Calculated properties

r2SCAN+D4 predicts that NbAu2 intermetallic [P6/mmm, #191] has an energy of formation of -0.2 eV per atom.
rev-vdW-DF2 gives cubic Na2S an energy of formation of -1.1 eV per atom. In experiments on it, the formation enthalpy is -365 kJ/mol (298 K, thermochemical tables).
rVV10 gives CsB3O5 [P2_12_12_1, #19] an energy of formation of -2.5 eV per atom.
BEEF-vdW gives the lithium strontium aluminum nitride LiSrAl3N4 [P-1, #2] an energy of formation of -1.1 eV per atom.
BLYP gives trigonal Mg3Bi2 an energy of formation of -0.3 eV per atom. When it is measured, the formation enthalpy is -36.5 kcal/mol, or -0.317 eV/atom.
vdW-DF3-opt2 gives NbCo3 intermetallic [P6_3mc, #186] an energy of formation of -0.1 eV per atom. Measurements on NbCo3 (phase not stated) find a formation enthalpy of -14.1 kcal/mol (298 K).
revPBE+D3 gives B2 NiGa [Pm-3m] an energy of formation of -0.5 eV per atom. Experiment gives NiGa (Pm-3m) a formation enthalpy of -91 kJ/mol (B2).
r2SCAN meta-GGA predicts that Ba3InS4Cl [I4/mcm] has an energy of formation of -2.1 eV per atom.
r2SCAN, corrected for spin-orbit coupling gives antifluorite Na2Te an energy of formation of -1.1 eV per atom. Experimentally, Na2Te (Fm-3m) has a formation enthalpy of -343.2 kJ/mol.
rVV10 predicts that AgPd(IO3)3 [P-1, #2] has an energy of formation of -0.4 eV per atom.
r2SCANh gives the barium yttrium indium selenide Ba2YInSe5 [Cmc2_1, #36] an energy of formation of -2.0 eV per atom.
MS2 predicts that CsCl-type TmCd [Pm-3m] has an energy of formation of -0.3 eV per atom.
revTPSS gives B2 ScIr an energy of formation of -1.0 eV per atom. Experiment gives ScIr (Pm-3m) a formation enthalpy of -180 kJ/mol (give or take 0.031, by direct synthesis calorimetry).
DFT (PBEsol) predicts that LaCuOS [P4/nmm] has an energy of formation of -2.1 eV per atom.
PBE0 gives the strontium cobalt oxide Sr2Co2O5 [Ima2, #46] an energy of formation of -2.1 eV per atom.
PBE+D3 gives cubic Sc2O3 [Ia-3, #206] an energy of formation of -3.6 eV per atom. When it is measured, the formation enthalpy is -1908 kJ/mol, or -3.955 eV/atom (cubic, 298 K).
rVV10 predicts that theta-Fe4Al13 [C2/m, #12] has an energy of formation of -0.3 eV per atom.
revPBE predicts that pseudowollastonite-type SrSiO3 has an energy of formation of -2.9 eV per atom. Experiment gives it a formation enthalpy of -1633.9 kJ/mol (298 K).
rev-vdW-DF2 gives the nickel boride Ni3B [Pnma, #62] an energy of formation of -0.3 eV per atom. In experiments on it, the formation enthalpy is -88.9 kJ/mol (orthorhombic, 298 K).
RPBE predicts that HgF [I4/mmm] has an energy of formation of -1.1 eV per atom. In the lab, HgF (I4/mmm) shows a formation enthalpy of -485 kJ/mol for Hg2F2, or -1.257 eV/atom.
AM05 predicts that MnSn2 intermetallic [I4/mcm, #140] has an energy of formation of 0.0 eV per atom. In the lab, MnSn2 (I4/mcm) shows a formation enthalpy of -27.4 kJ/mol (tetragonal, 298 K).
AM05 gives wurtzite GaN [P6_3mc, #186] an energy of formation of -0.5 eV per atom. As measured, it has a formation enthalpy of -37.7 kcal/mol (standard heat of formation extracted from N2 equilibrium pressure curve, equilibrium N2 pressure).
DFT (PBEsol) gives marcasite-type OsP2 [Pnnm] an energy of formation of -0.6 eV per atom. Experimentally, it has a formation enthalpy of -31.5 kcal/mol (298 K).
BLYP gives beta-MnS [F-43m] an energy of formation of -0.8 eV per atom. In the lab, it shows a formation enthalpy of -47.6 kcal/mol (β, sphalerite, 298 K).